CaWF6 (R-3m, No. 166) was studied in hybrid DFT (HSE06), where its theoretical direct band gap equals 2.11 eV, its mass density equals 3.73 g/cm3 and its E_compound − E_competing phases equals 8 meV atom⁻¹.
Ag2BeSiS4 (I-4, No. 82) was studied in hybrid DFT (HSE06), where its theoretical direct band gap equals 3.56 eV and its bandgap calculated with spin–orbit coupling (SOC) equals 3.42 eV.
SrTm2O4 (Pnma, No. 62) was studied in hybrid DFT (HSE06) (remark: 4f levels left out), where its theoretical direct band gap equals 5.38 eV and its bandgap calculated with spin–orbit coupling (SOC) equals 5.36 eV.
rhombohedral LaAlO3 was studied in hybrid DFT (HSE06), where its theoretical direct band gap equals 5.37 eV and its bandgap calculated with spin–orbit coupling (SOC) equals 5.31 eV. Experimentally, it has a band gap of 5.6 eV (perovskite) and a band gap of 5.6 eV (single crystal, optical measurement).
BaSrLaBiO6 (P-1) was studied in hybrid DFT (HSE06), where its theoretical direct band gap equals 3.87 eV.
AgSbSe (Pnma) was studied in DFT (r2SCAN), where its theoretical direct band gap equals 0.18 eV.
Within hybrid DFT (HSE06), Zr3SiO8 (I-42m, No. 121) is found to have a theoretical direct band gap of 5.86 eV and a bandgap calculated with spin–orbit coupling (SOC) of 5.65 eV.
Within hybrid DFT (HSE06), MgRuO4 (P2/c) is found to have a theoretical direct band gap of 1.46 eV.